Calculations on Sn3CSi6 (space group Cm) with hybrid DFT (HSE06) (remark: doubtful: the cell and its end members may not have kept one structure) yield an enthalpy of mixing ΔH_mix from the Cm end members Sn2Si3 and C2Si3 of 12.46 meV/atom.
Calculations on MnFeNi (space group Imm2) with optB88-vdW (remark: doubtful: the run may have ended in a false, metastable or unconverged electronic or spin state) yield a magnetic moment per atom of 0.10 μB per atom.
Experiment gives SZn (P63mc) a volume of 19.81 Å³/atom (diffraction). With PET-OMAD-S (machine-learned potential), we obtain for wurtzite SZn a cell volume per atom of 19.2 Å3/atom.
Calculations on TiAuIn2 intermetallic (space group P4/mmm) (uniaxially strained by -1.2% along [001]) with hybrid DFT (HSE06) yield a density of states N(E) averaged over approximately E_F ± 0.2 eV of 0.446 states/eV per atom, a Fermi-surface average of v_F of 5.248 10⁵ m/s, an E_strained − E_unstrained of 0.763 meV/atom and a stress along the uniaxial loading direction (positive for tension) of -1.351 GPa.
Calculations on titanium hafnium aluminum carbide (TiHf4AlC2) (space group P-6m2) with WC (remark: doubtful: it includes the strain energy of another functional's geometry) yield a formation energy of -0.62 eV per atom.
With rVV10, we obtain for GeScTe3 (space group P-31m) a formation energy of -0.62 eV per atom.
With hybrid DFT (HSE06), we obtain for antiperovskite Ca3SnO (space group Pm-3m) (-3% uniaxial strain along [111]) a theoretical band gap E_g of 0.38 eV.
Calculations on Ce2AuZnSi2 (space group P-6m2) with SevenNet-0 (machine-learned potential) yield a formation energy of -0.67 eV per atom.
In experiments on Si (diamond cubic, Fd-3m), the highest zone-centre phonon is 520 cm⁻¹ (single crystal, micro-Raman). Calculations on Si (space group C2/m) with DFT (PBEsol) (remark: without LO-TO splitting) yield a maximum zone-center phonon frequency (no LO-TO splitting) of 532 cm-1.
Calculations on As3Cu2PY2Zn2 (space group Cm) (biaxial ε_∥ = +2%, (001) plane) with PET-OMAD-S (machine-learned potential) yield an E_strained − E_unstrained of 4.757 meV/atom and an average in-plane stress (tensile positive) of 2.183 GPa.
With GFN1-xTB (tight binding), we obtain for InAlP2 (space group P-4m2) (at 0.5 GPa) a cell volume per atom of 23.7 Å3/atom.
With hybrid DFT (HSE06), we obtain for Ca2CdS3 (space group Immm) a theoretical band gap E_g of 1.61 eV.
With GW (G₀W₀@HSE06), we obtain for KInC2O6 (space group R-3) (-0.8% biaxial strain in the (0001) plane) a theoretical min. direct gap of 7.903 eV.
Calculations on LuZr3 intermetallic (space group P4/mmm) with hybrid DFT (HSE06) yield a density of states N(E) averaged over approximately E_F ± 0.2 eV of 0.919 states/eV per atom and a Fermi-surface average of v_F of 3.243 10⁵ m/s.
Calculations on Cu2GeLa2Zn (space group P-6m2) with DFT (PBEsol) yield a density of states N(E) averaged over approximately E_F ± 0.2 eV of 0.958 states/eV per atom, a polarization-averaged intraband plasma energy of 3.076 eV, a basal-plane Drude plasma energy ħω_p of 3.126 eV, an intraband plasma frequency ω_p (E ∥ c) of 2.974 eV, a directionally averaged resistivity–mean free path product of 16.00 10⁻¹⁶ Ω m² and a basal-plane ρλ of 17.79 10⁻¹⁶ Ω m².
Calculations on GeSi (space group R-3m) (biaxial ε_∥ = +0.75%, (0001) plane) with hybrid DFT (HSE06) yield a theoretical min. direct gap of 1.143 eV.
Calculations on CrMn2Ni (space group Fm-3m) (+2.4% biaxial strain in the (001) plane) with DFT (PBEsol) (remark: doubtful) yield a lowest optical phonon frequency at Γ (imaginary shown as negative) of 211.7 cm-1.
With DFT (PBEsol), we obtain for TaNb4Mo intermetallic (space group Cmmm) a K_0 of 199 GPa.
With EAM (force field), we obtain for CoNi3 intermetallic (space group R-3m) (biaxial ε_∥ = +1.6%, (0001) plane) a cell volume per atom of 11.3 Å3/atom.
Calculations on strontium barium copper arsenide (SrBaCu2As2) (space group P-3m1) with PET-OMat-S (machine-learned potential) yield a formation energy of -0.77 eV per atom.
Calculations on GaPSe4 (space group P-42c) (under 1.5 GPa pressure) with HSEsol+SOC yield a theoretical min. direct gap of 2.232 eV.
With MS0, we obtain for InO4V-V (biaxial ε_∥ = +1.5%, (100) plane) a theoretical band gap E_g of 2.03 eV.
With hybrid DFT (HSE06), we obtain for ScMgAu2 (space group P4/mmm) a lowest optical phonon frequency at Γ (imaginary shown as negative) of 63.24 cm-1.
Calculations on Ga2Y2BN5 (space group Imm2) with hybrid DFT (HSE06) yield a cell volume per atom of 12.5 Å3/atom.
With GFN1-xTB (tight binding), we obtain for As2Ga7P3Sb2 (space group R3m) a Voigt–Reuss–Hill shear modulus of 25.88 GPa, a Hill-averaged Young's modulus of 68.02 GPa, an elastic stiffness constant C11 of 98.19 GPa, an elastic stiffness constant C12 of 46.25 GPa, an elastic stiffness constant C13 of 35.31 GPa and an elastic stiffness constant C33 of 118.5 GPa.
Calculations on Cu2GeSTe3Zn (space group Cm) (+3.6% axial strain along [010] at fixed cross-section) with DFT (r2SCAN) (remark: without LO-TO splitting) yield a maximum zone-center phonon frequency (no LO-TO splitting) of 289 cm-1.
Calculations on Mo3W5 (space group Pmm2) (on the lattice of Nb3W5) with DFT (r2SCAN) yield a ρ(300 K) of 18.2 μΩ cm.
With DFT (r2SCAN), we obtain for V3Mo5 intermetallic (space group P4/mmm) (-1.5% biaxial strain parallel to (001), zero out-of-plane strain) an average nearest-neighbor distance of 2.636 Å, a minimum first-shell coordination distance d_min of V of 2.628 Å and a first-shell V bond distance (max.) of 2.643 Å.
With mBJ, we obtain for rubidium lithium copper sulfide (RbLi2CuS2) (space group I4/mmm) a directional harmonic mean hole mass ⟨1/m_h*⟩⁻¹ of 1.496 m_0.
With DFT (PBEsol), we obtain for AgZn2 intermetallic (space group P-3m1) (remark: without LO-TO splitting) a maximum zone-center phonon frequency (no LO-TO splitting) of 189 cm-1.
Calculations on gold gallium selenide (AuGaSe2) (space group P1) with rVV10 (remark: without LO-TO splitting) yield a maximum zone-center phonon frequency (no LO-TO splitting) of 257 cm-1.
Calculations on SrCa2I6 (space group P-6) with DFT (r2SCAN) yield a formation energy of -1.92 eV per atom.